Within GGA-PBE, MgZnO2 in Cmmm (+0.8% biaxial strain in the (001) plane) is found to have a volume of 12.9 Å^3/atom. Within MACE-MPA-0 (machine-learned potential), ordered Cd0.2Zn0.8Te in No. 119 (+0.5% biaxial strain in the (001) plane) is found to have a volume of 31.3 Å^3/atom. Within r²SCAN, GaSnN2 in No. 166 (at 7.5 GPa) is found to have a volume of 11.4 Å^3/atom. Within SevenNet-l3i5 (machine-learned potential), MoSn2 in No. 180 (remark: doubtful: it relaxed to a cell whose proportions differ from the given one's by over 8%) is found to have a volume of 20.1 Å^3/atom. TiSi7C8 in P3m1 was studied in PET-MAD-S 1.6 (machine-learned potential), where its volume equals 10.7 Å^3/atom. P5I2 in No. 166 was studied in PBE+D3(BJ), where its volume equals 21.0 Å^3/atom. Fe15Co in No. 221 (+2% uniaxial strain along [001]) was studied in MEAM (force field), where its volume equals 11.8 Å^3/atom. Ag3CuBr4 in No. 166 was studied in LDA, where its volume equals 21.1 Å^3/atom. Si5P6O25 in No. 148 (+2.4% biaxial strain in the (0001) plane) was studied in GGA-PBE, where its volume equals 12.9 Å^3/atom. ordered Ga0.5Al0.5N in No. 160 was studied in PBE+D3(BJ), where its volume equals 11.0 Å^3/atom. Within r²SCAN, ZrSn3S8 in No. 166 is found to have a volume of 23.8 Å^3/atom. HfZr2SnS8 in C2/m was studied in GGA-PBE, where its volume equals 24.1 Å^3/atom. Ta3Nb2Ru5 in P2/m was studied in PET-OMat-S (machine-learned potential), where its volume equals 16.1 Å^3/atom. CaCu5-type LaCo5 in P6/mmm was studied in r²SCAN, where its volume equals 14.7 Å^3/atom. Measurements on it find a volume of 14.96 Å³/atom (diffraction). TiRh in P4/mmm (-3% biaxial strain in the (110) plane) was studied in revTPSS, where its volume equals 14.2 Å^3/atom. In the lab, unstrained TiRh (P4/mmm) shows a volume of 14.60 Å³/atom (diffraction). HgBa2Ca2Cu3O8 in No. 123 (+1% biaxial strain in the (001) plane) was studied in PET-OMAD-S (machine-learned potential), where its volume equals 14.8 Å^3/atom. Within GGA-PBEsol, Sn2Si2CGe3 in No. 160 (at 1 GPa) is found to have a volume of 21.5 Å^3/atom. MnFe2CoNi8 in No. 25 (+1.6% biaxial strain in the (010) plane) was studied in MEAM (force field), where its volume equals 11.4 Å^3/atom. Ga3As2Sb in I-4m2 was studied in GGA-PBEsol, where its volume equals 24.6 Å^3/atom. TiCo in Pm-3m was studied in GGA-PBE (remark: not the ground state), where its volume equals 13.3 Å^3/atom. Within GGA-PBEsol, ordered NiGe0.125Si0.875 in No. 8 is found to have a volume of 12.0 Å^3/atom. Within r2SCAN+D3(BJ), ZrTiI8 in C2 (-1% biaxial strain in the (100) plane) is found to have a volume of 38.7 Å^3/atom. AlB2-type ScB2 in P6/mmm (at 3 GPa) was studied in r²SCAN, where its volume equals 9.9 Å^3/atom. In the lab, ScB2 (P6/mmm) at ambient pressure shows a volume of 10.08 Å³/atom (diffraction). Within PET-OMat-S (machine-learned potential), AuAgCu2In2 in No. 187 is found to have a volume of 18.0 Å^3/atom.